According to DFT-r2SCAN, IrBaP (space group P2₁3) has an electrical resistivity at 300 K of 58 μΩ cm.
According to PBEsol with spin–orbit coupling, Al₅Pt₂Ba (space group Immm) has an electrical resistivity at 300 K of 21 μΩ cm.
At the DFT-r2SCAN level, Pd₂SrGe₂ (space group I4/mmm) shows an electrical resistivity at 300 K of 31 μΩ cm.
At the DFT-r2SCAN level, Al₂IrBa (space group Cmcm) shows an electrical resistivity at 300 K of 30 μΩ cm.
At the PBEsol with spin–orbit coupling level, TaTe₃ (space group Cmcm) shows an electrical resistivity at 300 K of 52 μΩ cm.
At the DFT-r2SCAN level, Pt₂LaCa (space group Amm2) shows an electrical resistivity at 300 K of 19 μΩ cm.
According to DFT-PBEsol, Fe2IrGa (space group F-43m) has an electrical resistivity at 300 K of 9 μΩ cm.
At the DFT-r2SCAN level, AlPdEr (space group Pnma) shows an electrical resistivity at 300 K of 28 μΩ cm.
At the DFT-r2SCAN level, Sc₂SiS (space group Cmcm) shows an electrical resistivity at 300 K of 39 μΩ cm.
According to DFT-PBEsol, D019 GaFe₃ has an electrical resistivity at 300 K of 38 μΩ cm.
At the DFT-r2SCAN level, Sc₃GeSe₂ (space group Immm) shows an electrical resistivity at 300 K of 20 μΩ cm.
At the DFT-r2SCAN level, CaNiIn4 (space group Cmcm) shows an electrical resistivity at 300 K of 14 μΩ cm.
At the DFT-r2SCAN level, α-Pt₂Si shows an electrical resistivity at 300 K of 4 μΩ cm. Measurements on Pt2Si (I4/mmm) find a resistivity of 35.2 μΩ cm (film, 295 K, four-point probe).
At the DFT-r2SCAN level, D019 Ni₃Zr (space group P6₃/mmc) shows an electrical resistivity at 300 K of 22 μΩ cm.
According to DFT-PBEsol, B2 CoFe (space group Pm3̄m) has an electrical resistivity at 300 K of 2 μΩ cm. As measured, CoFe (phase not stated) has a resistivity of 7 μΩ cm (nominal 50% Fe, 50% Co alloy (Permendur)).
According to DFT-PBEsol, Pd₆MnV (space group P4/mmm) has an electrical resistivity at 300 K of 28 μΩ cm.